{"formula": "Al2 Ga1 Sb3", "sg": "Imm2", "case": "+2.25% strain along [010], no Poisson relaxation", "xc": "HSE06@PBE", "computed direct band gap [eV]": 1.391}
{"formula": "Al1 Sb1", "sg": "Pa3̄", "xc": "DFT (PBEsol)", "VRH shear modulus G [GPa]": 30.17, "aggregate Young's modulus Y (VRH) [GPa]": 76.27, "elastic stiffness c11 [GPa]": 91.00, "elastic stiffness c12 [GPa]": 35.24, "elastic stiffness c44 [GPa]": 31.81, "Voigt-Reuss-Hill Poisson ratio ν_VRH": 0.264, "expt.": "Al1 Sb1 (F-43m): shear modulus 31.9 GPa; Al1 Sb1 (zincblende, F-43m): Young's modulus 79.4 GPa (isotropic polycrystal average), Poisson's ratio 0.33"}
{"formula": "Ge1 In2 S1 Te3", "case": "isolated sheet", "xc": "DFT (LDA)", "mean NN distance [Å]": 2.760, "distance between the outermost atomic planes [Å]": 9.945, "lattice constant a [Å]": 4.022, "mean first-shell distance at the In site [Å]": 2.828}
{"formula": "Fe7 W1", "sg": "Im3̄m", "case": "+0.75% shear deformation between [110] and [001]", "xc": "PW91", "magnetization M [Bohr magnetons per atom]": 1.7}
{"formula": "Co3 Ge3 Pt1 Si1", "sg": "Pm", "xc": "DFT (PBEsol)", "volumetric mass density [g cm⁻³]": 9.684, "mean NN distance [Å]": 2.326, "lattice constant a [Å]": 5.306, "unit cell dimension b [Å]": 3.301, "c [Å]": 6.050, "interaxial angle β in the conventional cell [degrees]": 90.67}
{"formula": "Cu2 Mo1 Na2 O6", "sg": "C2", "xc": "DFT (PBEsol)", "V/N [Å³/atom]": 12}
{"formula": "BaSr2Hf3O9", "sg": "P-3m1", "xc": "DFT (PBEsol)", "electron band mass [m_0]": 0.46}
{"formula": "Si2 Ta1 Ti1", "sg": "Cmmm", "xc": "DFT (PBE)", "VRH shear modulus G [GPa]": 72.96, "aggregate Young's modulus Y (VRH) [GPa]": 188.8}